{"compound": "Ga3PAs2", "space_group": "Imm2", "method": "DFT (PBE)", "remark": "without LO-TO splitting", "top zone-centre optical mode [cm-1]": 340}
{"compound": "IrW", "space_group": "P4/mmm, No. 123", "method": "PET-MAD-S 1.6 (machine-learned potential)", "remark": "without LO-TO splitting", "top zone-centre optical mode [cm-1]": 152}
{"compound": "ordered Hg0.5Zn0.5S", "space_group": "P3m1, No. 156", "system": "-3.6% (0001) biaxial strain", "method": "DFT (PBEsol)", "remark": "without LO-TO splitting", "top zone-centre optical mode [cm-1]": 341}
{"compound": "Hg4CI4", "space_group": "I4/mmm, No. 139", "method": "SevenNet-l3i5 (machine-learned potential)", "remark": "without LO-TO splitting", "top zone-centre optical mode [cm-1]": 429}
{"compound": "GaCuS2", "space_group": "P4/mmm, No. 123", "method": "DFT (PBEsol)", "remark": "without LO-TO splitting", "top zone-centre optical mode [cm-1]": 319, "measured": "GaCuS2 (chalcopyrite, I-42d): highest zone-centre phonon = 372 cm⁻¹ (Raman spectroscopy)"}
{"compound": "Co6WTi", "space_group": "P4/mmm, No. 123", "method": "PET-OMat-S (machine-learned potential)", "remark": "without LO-TO splitting", "top zone-centre optical mode [cm-1]": 267}
{"compound": "WO3", "space_group": "Cmcm, No. 63", "system": "ε = -3% along [100], all other strain components zero", "method": "DFT (PBE)", "remark": "without LO-TO splitting", "top zone-centre optical mode [cm-1]": 987}
{"compound": "Sn2Al2Ni7", "space_group": "P-6m2, No. 187", "method": "PET-OMat-S (machine-learned potential)", "remark": "without LO-TO splitting", "top zone-centre optical mode [cm-1]": 312}
{"compound": "ordered Cs0.5K0.5", "space_group": "Pm-3m, No. 221", "method": "DFT (PBEsol)", "remark": "doubtful: the differences between the cells may be largely numerical noise or rounding; without LO-TO splitting", "top zone-centre optical mode [cm-1]": 54}
{"compound": "CaSrRu2O6", "space_group": "Imm2", "method": "SevenNet-l3i5 (machine-learned potential)", "remark": "without LO-TO splitting", "top zone-centre optical mode [cm-1]": 560}
{"compound": "Si", "system": "two-dimensional crystal", "method": "PBE+D3(BJ)", "remark": "without LO-TO splitting", "top zone-centre optical mode [cm-1]": 592}
{"compound": "ordered InSe0.5S0.5", "system": "two-dimensional crystal", "method": "PET-MAD-S 1.6 (machine-learned potential)", "remark": "without LO-TO splitting", "top zone-centre optical mode [cm-1]": 280}